compound; symmetry; system; measured; method; remark; calculated band gap [eV]
BaSrHfPbO₆; Pmm2, No. 25; -; -; HSE03; -; 2.6
GeBi3SbS7; P3m1; -; -; PBE0@PBE; -; 1.5
PbSi₄CGe₄; R3m, No. 160; under 6 GPa; -; GFN1-xTB (tight binding); -; 0.0
RbLiTaNbO₆; R3m, No. 160; -; -; revPBE; -; 2.8
ZrV₃O₈; P4̄m2, No. 115; -; -; PBEsol; -; 0.0
CdAlInTe4; I-4; at 3 GPa; -; PBE; -; 1.0
LiBaGaP₂; I4̄m2, No. 119; -; -; r²SCAN; -; 0.7
MgZn₃O₄; Pm, No. 6; under 4 GPa; Mg0.25Zn0.75O (alloy, wurtzite, P63mc): band gap 3.8 eV (film, 300 K, optical absorption); GW (G₀W₀@PBE); -; 2.6
cubic BaCl₂; Fm3̄m, No. 225; uniaxially strained by +0.75% along [001]; -; HSE06@PBE; -; 6.7
Al₂GaP₃; Cm, No. 8; -; -; PBEsol; -; 1.5
Hf₂GeSiS₂; P4̄m2, No. 115; -; -; HSE06; doubtful: the step to a band edge, which was taken from another method's bands, may not hold here; 0.0
InScO3; P63/mmc; -; -; PBEsol0; -; 4.6
Sn₂Ge₂Se₃Te; Pm, No. 6; +3.38% shear deformation between [010] and [001]; -; GW (G₀W₀@PBE); -; 0.8
zinc-blende SnC; -; uniaxially strained by +1.6% along [110]; -; PBEsol; -; 0.7
Al₄TeSeS₂; P3m1, No. 156; uniaxially strained by +1.5% along [11̄00]; -; HSE06+D3(BJ); -; 1.0
MgZnHfSnO6; R3; -; -; GW (G₀W₀@PBE); -; 4.9
CaZn₃O₄; I4̄2m, No. 121; uniaxially strained by +1% along [100]; -; HSE06@PBE; -; 3.1
In2AlN2As; P3m1; -; -; PBEsol; -; 0.0
FeCo₂Ni; R3̄m, No. 166; -; -; revPBE; -; 0.0
24R-SiC; R3m; +3% biaxial strain in the (0001) plane; unstrained SiC (24-layer polytype, R3m): band gap 2.73 eV (the lowest indirect exciton gap, at an unstated temperature); SCAN; -; 1.9
NaCrSe2; R-3m; -; -; r²SCAN; -; 1.1
GeSi5; P-6m2; -; -; HSE06; -; 1.0
Sr2HfZrO6; P4/mmm; -; -; HSE06@PBE; -; 5.4
CuCrHfSe₄; P2/m, No. 10; uniaxially strained by +2% along [001], zero transverse strain; -; HSE06; -; 0.7